DFT results

GGA-PBEsol predicts that monoclinic CoTaNbO6 (Cm, #8) has a largest spin moment on one atom of 2.435 μB.
PET-OMat-S (machine-learned potential) gives trigonal AuYS2 (P3m1, #156) an elastic constant C44 of 12.08 GPa, a Poisson's ratio (Hill average) of 0.395, a longitudinal speed of sound in a polycrystal of 3.311 km/s, a transverse speed of sound in a polycrystal of 1.382 km/s and an elastic Debye temperature of 159.9 K.
r²SCAN+rVV10 gives the (001) facet of monoclinic IrCoSi2 (P2_1, #4) (18.5 Å slab) a work function of 4.7 eV.
r²SCAN predicts that rhombohedral Al2PAs (R3m, #160) (remark: doubtful: it includes the strain energy of another functional's geometry) has a formation energy of -0.7 eV per atom.
PBE+D3(BJ) gives Sn3S2Se4 (C2/m) a computed smallest direct gap of 0.721 eV.
GGA-PBE gives monoclinic yttrium orthotantalate (P2_1/c, #14) a formation energy of -3.3 eV per atom. In experiments on YTaO4 (M' monoclinic, P2/c), the formation enthalpy is -2067 kJ/mol (powder, 298 K, oxide melt solution calorimetry with literature oxide enthalpies).
GGA-PBEsol gives SnGe5Si10 (P1) (remark: doubtful) an electron effective mass of 0.26 electron masses.
PBE0@PBE predicts that an ultrathin sheet of trigonal Sn3SSe5 (P31m, #157) (1 ML) (remark: doubtful) has an electron affinity of 4.7 eV.